Simulation summary

Q: What does WC give for Ge1 Te4 Zn2 in I$\bar{4}$2m, no. 121 (+1.5% [100] uniaxial strain)?
A: The V/N is 29.7 Å³ per atom.

Q: What does AM05 give for NbGa intermetallic in P2$_1$/m, no. 11?
A: The V/N is 16.3 Å³ per atom.

Q: What does DFT-r2SCAN give for gold magnesium aluminum telluride (AuMg$_2$AlTe$_4$) in I$\bar{4}$2m, no. 121 (P = 1.5 GPa)?
A: The V/N is 30.9 Å³ per atom.

Q: What does DFT-r2SCAN give for HgMgZnS2Se in Pm?
A: The V/N is 23.7 Å³ per atom.

Q: What does DFT-r2SCAN give for ZrSc7Sn4 in I-42m?
A: The V/N is 23.8 Å³ per atom.

Task: estimate the DFT-PBEsol result for Ag2 S3 Si1 in Cmc2$_1$, no. 36.
Answer: V/N 20.5 Å³ per atom

Q: What does r2SCAN+SOC give for LaAgMg$_3$In$_2$ intermetallic in P$\bar{4}$m2, no. 115?
A: The V/N is 25.1 Å³ per atom.

Q: What does DFT-r2SCAN give for Li6AsBi in P-6m2?
A: The V/N is 18.3 Å³ per atom.

Task: estimate the WC result for copper bismuth oxide (CuBiO$_4$) in I$\bar{4}$, no. 82.
Answer: V/N 14.0 Å³ per atom

Task: estimate the DFT-HSE06 result for BaMg3Se4 in P63/mmc.
Answer: V/N 23.7 Å³ per atom

Q: What does PET-MAD-S 1.6 (machine-learned potential) give for ordered Cd$_{0.25}$Zn$_{0.75}$Se$_{0.25}$Te$_{0.5}$S$_{0.25}$ in Pm, no. 6?
A: The V/N is 26.2 Å³ per atom.

Q: What does DFT-r2SCAN give for ordered SnS$_{0.25}$Te$_{0.75}$ in C2/m, no. 12?
A: The V/N is 30.2 Å³ per atom.

Q: What does DFT-PBEsol give for vacancy-ordered double perovskite cesium hexachlorotellurate(IV)?
A: The V/N is 31.5 Å³ per atom.
Experimentally, Cs2TeCl6 (Fm-3m) has a volume of 31.69 Å³/atom (diffraction).

Q: What does optB88-vdW give for lithium mercury iodide (LiHgI$_3$) in C2/m, no. 12?
A: The V/N is 36.6 Å³ per atom.

Q: What does r2SCAN+D3(BJ) give for S1 Se3 Sn3 Te2 in P3m1, no. 156?
A: The V/N is 27.7 Å³ per atom.

Task: estimate the r2SCAN+SOC result for C5 Si1 Ti4 W2 in P3m1, no. 156.
Answer: V/N 11.3 Å³ per atom

Q: What does DFT-HSE06 give for TiMo$_2$ intermetallic in Cmmm, no. 65?
A: The V/N is 15.5 Å³ per atom.

Task: estimate the SOGGA result for CdAl2 in Fm-3m.
Answer: V/N 20.5 Å³ per atom

Q: What does rVV10 give for Bi1 Ge1 Se3 in R$\bar{3}$, no. 148?
A: The V/N is 28.6 Å³ per atom.

Q: What does DFT (LDA) give for Ag2 Cd1 Ge1 S2 Te2 in Fmm2, no. 42?
A: The V/N is 25.9 Å³ per atom.

Q: What does DFT-r2SCAN give for CaLa$_2$Ga$_3$ intermetallic in P4/mmm, no. 123?
A: The V/N is 26.0 Å³ per atom.

Task: estimate the DFT-PBEsol result for Ba2 H1 N2 in C2/c, no. 15 (-1% (001) biaxial strain).
Answer: V/N 19.6 Å³ per atom

Task: estimate the DFT-r2SCAN result for MgCuAl in P-62m.
Answer: V/N 16.1 Å³ per atom

Task: estimate the DFT-HSE06 result for ordered Si$_{0.5}$Ge$_{0.5}$ in P3m1, no. 156.
Answer: V/N 21.4 Å³ per atom